Calculated properties

formula; symmetry; theory; remark; result; experiment
PtAuPd2Zn4; Pmmm; PET-OMat-S (machine-learned potential); -; "arithmetic mean of the Voigt and Reuss shear moduli 46.81 GPa; polycrystalline Young's modulus (Hill) 126.5 GPa"; -
zincblende CdSe; F-43m, #216; PET-OMat-S+D3(BJ) (machine-learned potential); -; "arithmetic mean of the Voigt and Reuss shear moduli 14.43 GPa; polycrystalline Young's modulus (Hill) 39.48 GPa; elastic stiffness constant C11 60.53 GPa; elastic stiffness constant C12 44.40 GPa; elastic stiffness constant C44 21.29 GPa; Poisson's ratio (Voigt–Reuss–Hill average) 0.368"; "CdSe (F-43m): Young's modulus 53 GPa (film, on GaSb (211)B substrate, nanoindentation); CdSe (P63mc): shear modulus 15.29 GPa (polycrystal, 295 K, from pulse-echo speeds of sound), Poisson's ratio 0.37"
T2-Ta5B2Si; I4/mcm; PET-OMat-S (machine-learned potential); -; "arithmetic mean of the Voigt and Reuss shear moduli 174.0 GPa; polycrystalline Young's modulus (Hill) 421.9 GPa; elastic stiffness constant C11 479.4 GPa; elastic stiffness constant C12 111.0 GPa; elastic stiffness constant C13 143.5 GPa; elastic stiffness constant C33 444.9 GPa"; -
AgMg2Sn2; I4_1/amd, #141; SevenNet-0 (machine-learned potential); doubtful: it relaxed to a cell whose proportions differ from the given one's by over 8%; "arithmetic mean of the Voigt and Reuss shear moduli 3.32 GPa; polycrystalline Young's modulus (Hill) 9.72 GPa; elastic stiffness constant C11 54.89 GPa; elastic stiffness constant C12 31.44 GPa; elastic stiffness constant C13 42.46 GPa; elastic stiffness constant C33 44.87 GPa"; -